First-principles data

Cs3RbCo2Br8 (P-3m1) / r2SCAN+U+rVV10 shifted to the HSE06 gap / photon energy at which the direct absorption coefficient reaches 1 μm⁻¹ 4.35 eV / theoretical onset–gap separation (E_onset − E_gap) 0.11 eV / photon energy at which the direct absorption coefficient reaches 10 μm⁻¹ 4.60 eV / direct optical absorption coefficient α at λ = 589 nm 0.00 per μm / theoretical maximum power conversion efficiency of a 0.5 μm thick solar cell from direct absorption 0.0 %
Zr2Rh2In (P4/mbm, no. 127) / r2SCAN / shear modulus 53.1 GPa / tensile modulus 143 GPa / Poisson ratio 0.34 / mass per unit volume 8.95 g cm⁻³ / bulk modulus 153 GPa / Ranganathan–Ostoja-Starzewski anisotropy index 0.17
Y2NiGa2 (C2/m) / r2SCAN / mean Bader charge on yttrium atoms 1.61 e / mean Bader charge on nickel atoms -1.03 e / mean Bader charge on gallium atoms -1.10 e
BaMg4Sn2 (P42/mnm, no. 136) / r2SCAN / bulk elastic modulus 41 GPa
CsScUS5 (Cmcm, no. 63) / r2SCAN+rVV10 / principal component of the electric field gradient at the cesium site 5.95 ×10²¹ V/m² / EFG asymmetry parameter η at the Cs site 0.12 / absolute value of eQV_zz/h at the cesium nucleus 0.494 MHz / Cs NQR frequency ν_NQR (highest line) 0.106 MHz / principal component of the electric field gradient at the scandium site 1.56 ×10²¹ V/m² / EFG asymmetry parameter η at the Sc site 0.90
HfRhIrIn (I-4m2, no. 119) / r2SCAN / Fermi-level density of states g(E_F) in the presence of SOC 0.24 per eV per atom
ordered K0.375Na0.625Cl (R-3m, no. 166) / r2SCAN+rVV10 / conduction-band density-of-states effective mass 0.43 m₀ / 300 K effective density of conduction-band states N_C 7e+18 per cm³ / energy separation to the next conduction band 1.49 eV / effective hole mass 3.8 m₀ / hole density-of-states effective mass 5.2 m₀ / effective density of states for holes at T = 300 K 3e+20 per cm³
scandium tellurate (Sc2TeO6) (P42/mnm, no. 136) / r2SCAN / K/G 1.97 / speed of longitudinal sound waves 8.05 km s⁻¹ / v_t 4.43 km s⁻¹ / average speed of sound 4.94 km s⁻¹ / Debye temperature (Θ_D) 646 K / κ_ph,min 1.8 W/mK
Fe3Ni2 (Pmna) / r2SCAN / iron 3d occupation number per atom 6.7 / mean energy of the filled iron 3d states measured from the Fermi level -2.84 eV / nickel 3d occupation number per atom 8.8 / mean energy of the filled nickel 3d states measured from the Fermi level -2.41 eV
RaAlH5 (Pna21, no. 33) / r2SCAN / minimum aluminum–hydrogen bond distance d_min 1.69 angstrom / minimum radium–hydrogen bond distance d_min 2.76 angstrom
SrCaAg2Sb2 (P-3m1, no. 164), Sb-121 Moessbauer spectrometry / r2SCAN+rVV10 / isomer shift at Sb nuclei (InSb standard) 1.73 mm/s / nuclear quadrupole coupling constant of antimony 5.34 mm/s / principal component of the electric field gradient at the antimony site -12.2 ×10²¹ V/m² / EFG asymmetry parameter η at the Sb site 0.00
SiPI (Pca21, no. 29) / r2SCAN+rVV10 / average electron effective mass 0.75 m₀
TiFeNiZn (F-43m) / r2SCAN / mean Bader charge on titanium atoms 1.32 e / mean Bader charge on iron atoms -0.39 e / mean Bader charge on nickel atoms -0.78 e / mean Bader charge on zinc atoms -0.15 e
Ta4Nb4Rh (I4/mmm, no. 139) / r2SCAN / intensity reflection coefficient at 450 nm 56 % / intensity reflection coefficient at 550 nm 61 % / intensity reflection coefficient at 633 nm 66 % / intensity reflection coefficient at 650 nm 67 %
Li3(NH3)12AsSe4 (I-43m, no. 217) / r2SCAN+rVV10 / average electron effective mass 15.00 m₀
Pd2Cu7 (P-31m, no. 162) / r2SCAN / shear modulus 54.9 GPa / tensile modulus 149 GPa / Poisson ratio 0.35 / mass per unit volume 9.82 g cm⁻³ / bulk modulus 168 GPa / Ranganathan–Ostoja-Starzewski anisotropy index 1.5
Sc8Ru2Pt (Imm2, no. 44) / r2SCAN / Fermi-level density of states g(E_F) in the presence of SOC 0.97 per eV per atom / atomisation energy per atom including spin-orbit effects 5.03 eV atom⁻¹
r-BN (R3m) / r2SCAN+rVV10 / conduction-band density-of-states effective mass 1.6 m₀ / 300 K effective density of conduction-band states N_C 5.1e+19 per cm³ / effective hole mass 0.94 m₀ / hole density-of-states effective mass 6.0 m₀ / effective density of states for holes at T = 300 K 3.7e+20 per cm³
C8H16HgMnN12S8 (I-4, no. 82) / r2SCAN+rVV10 / volume per atom 13 Å3/atom [experimental value: volume = 13.79 Å³/atom (293 K, diffraction)]
TaMo3Ga2C2 (P3m1, no. 156) / r2SCAN / Fermi-level density of states g(E_F) in the presence of SOC 0.52 per eV per atom
Ba3Au2Zn2P4 (P-3m1, no. 164) / r2SCAN / Fermi-level density of states g(E_F) in the presence of SOC 0.11 per eV per atom
Ti2Rh2Au (P4/mbm) / r2SCAN (remark: metallic, and in good metals electrons carry most of the heat) / K/G 3.13 / speed of longitudinal sound waves 5.02 km s⁻¹ / v_t 2.38 km s⁻¹ / average speed of sound 2.67 km s⁻¹ / Debye temperature (Θ_D) 319 K / κ_ph,min 0.87 W/mK
Ca2Pt7 (R-3m, no. 166) / r2SCAN / average imaginary part of the interband relative permittivity (800–2500 nm) 53
MgAu5Zn (P4/mmm, no. 123) / r2SCAN / DOS at the Fermi level 0.29 per eV per atom
Sc4AgIn3 (P4/mmm, no. 123) / r2SCAN / minimum scandium–silver bond distance d_min 2.94 angstrom / minimum scandium–indium bond distance d_min 3.09 angstrom
La2Ag3Sn2 (C2/m, no. 12) / r2SCAN / lanthanum 5d occupation number per atom 2.2 / mean energy of the filled lanthanum 5d states measured from the Fermi level -2.02 eV / lanthanum 4f occupation number per atom 0.1 / mean energy of the filled lanthanum 4f states measured from the Fermi level -1.55 eV / silver 4d occupation number per atom 9.8 / mean energy of the filled silver 4d states measured from the Fermi level -4.95 eV
Ca2LaNi2 (C2/c, no. 15) / r2SCAN / optical dielectric constant (real part, 633 nm) -4.4 / imaginary permittivity ε″ at 633 nm 16
chalcopyrite LiInTe2 (I-42d) / GW (G₀W₀@r2SCAN) / theoretical band-gap energy 2.7 eV [experimental value: band gap = 1.5 eV (tetragonal, direct)]
V2WRu5 (Pbam, no. 55) / r2SCAN / optical dielectric constant (real part, 633 nm) 15 / imaginary permittivity ε″ at 633 nm 50
Pt3Zn5 (Cmmm, no. 65) / r2SCAN / volume per atom 14 Å3/atom
Ba2TbReO6 (Fm-3m, no. 225) / r2SCAN / average Bader volume per Ba atom 22.8 Å^3 / average Bader volume per Tb atom 13.2 Å^3 / average Bader volume per Re atom 10.0 Å^3 / average Bader volume per O atom 13.3 Å^3
Ag4HgSi2S7 (Cc, no. 9) / r2SCAN / mean Bader charge on silver atoms 0.45 e / mean Bader charge on mercury atoms 0.63 e / mean Bader charge on silicon atoms 2.65 e / mean Bader charge on sulfur atoms -1.11 e